First-principles data

Within HSE06, an ultrathin sheet of ordered AlTe<sub>0.5</sub>Se<sub>0.25</sub>S<sub>0.25</sub> is found to have a theoretical band-gap energy of 1.9 eV. Measurements on bulk GeAs (monoclinic layered, C2/m) find a band gap of 0.8 eV (single crystal, 77 K, scanning tunnelling spectroscopy). Within r²SCAN+D3(BJ), an ultrathin sheet of monoclinic germanium arsenide (1 layer) is found to have a theoretical band-gap energy of 1.8 eV. The (11-20) surface of SnGe2SeTe2 (P3m1) (8.4 Å film) was studied in r²SCAN, where its theoretical band-gap energy equals 0.9 eV. Measurements on bulk PbS (Fm-3m) find a band gap of 0.41 eV (bulk). The (110) surface of galena (PbS) (Fm-3m) (6.4 Å film) was studied in HSE06, where its theoretical band-gap energy equals 0.0 eV.